PBEsol gives NaAuRe2O8 (space group I-4) (remark: doubtful) a hole effective mass mh* harmonically averaged over directions of 3.041 m₀.
r2SCAN predicts that double perovskite Ca2FeOsO6 (space group P21/c) has a magnetization M of 0.2 μB per atom.
CHGNet 0.3.0 (machine-learned potential) gives NiPO3 (space group R3m) (remark: doubtful: it relaxed to a cell whose proportions differ from the given one's by over 8%) a C11 of 60.78 GPa, a C12 of 61.09 GPa, a C13 of 24.96 GPa, a C33 of 42.41 GPa, a C44 of -17.40 GPa and a max. Γ phonon freq. (computed cell) of 946.6 cm⁻¹.
PBEsol gives Na3LiZn2S4 (space group Imm2) (at a pressure of 20 GPa) a longest Na–neighbour distance in the first coordination sphere of 3.329 Å and a change in cell volume of -25.49 %.
PBE predicts that Ag9InSb2 (space group P-6m2) has a ΔEf of 0.1 eV/atom.
PBE+D3(BJ) gives Bi2Te2Se (space group R-3m) (remark: without LO-TO splitting) a highest-frequency Γ mode without LO–TO splitting of 150 cm⁻¹. In experiments on Bi2Te2Se (R-3m), the highest zone-centre phonon is 154.7 cm⁻¹ (4 K, Raman scattering).
LDA predicts that BaCaSn2O6 (space group P4/mmm) (-0.8% biaxial strain parallel to (001)) has a length of lattice vector a of 4.007 Å, a unit-cell parameter c of 8.104 Å, a density of 6.520 g/cm3, a mean NN distance of 2.167 Å, a minimum first-shell coordination distance d_min of O of 1.990 Å and a longest O–neighbour distance in the first coordination sphere of 2.062 Å.
PBEsol predicts that Co (space group Fm-3m) has a magnetization M of 1.6 μB per atom. Experimentally, it has a saturation moment per atom of 1.7 μB (fcc, bulk phase value).
PBEsol predicts that HfSnS4 (space group Cmmm) (at a pressure of 1 GPa) has a density of electronic states g(E) within roughly 0.2 eV on either side of the Fermi level of 0.104 states/eV per atom.
GW (G₀W₀@PBE) predicts that ScTaO4 (space group P21) (under uniaxial strain of +1% in the [100] direction) has a calculated minimum direct band gap of 4.604 eV.
PBEsol gives PdZrP2 (space group P4/nmm) an atomic volume of 16 Å3/atom.
PBE+D3(BJ) gives PbZnSiS4 (space group R3m) (at a pressure of 1.5 GPa) an atomic volume of 21 Å3/atom.
PBEsol gives Co3Fe (space group Pm-3m) a density of 9.093 g/cm3, a mean NN distance of 2.467 Å, a length of lattice vector a of 3.489 Å and an average nearest-neighbor distance at the 12-coordinate Co site of 2.467 Å.
PBE gives Sc2Hf2Al3 (space group P6/mmm) a density of electronic states g(E) within roughly 0.2 eV on either side of the Fermi level of 0.817 states/eV per atom.
revTPSS predicts that B2 CoAl (space group Pm-3m) (at a pressure of 5 GPa) (remark: doubtful) has a mean Fermi speed of 3.025 10⁵ m/s.
LDA gives GeSi2 (space group P-3m1) (+1% biaxial strain parallel to (0001)) an effective mass of electrons of 0.27 m₀.